NaFe3(SO4)2(OH)6 (R-3m): calculated and measured properties

### Volume
| source | value | notes |
|---|---|---|
| expt. | 9.81 Å³/atom | 220 K, diffraction |
| expt. | 9.86 Å³/atom | diffraction |
| r2SCAN | 9.81 Å³/atom | calculated |
| r2SCAN+rVV10 | 9.61 Å³/atom | calculated |

### Density
| source | value | notes |
|---|---|---|
| expt. | 3.11 g/cm³ | natrojarosite |
| expt. | 3.18 g/cm³ | natrojarosite |
| r2SCAN+rVV10 | 3.22 g/cm³ | calculated |
| r2SCAN | 3.16 g/cm³ | calculated |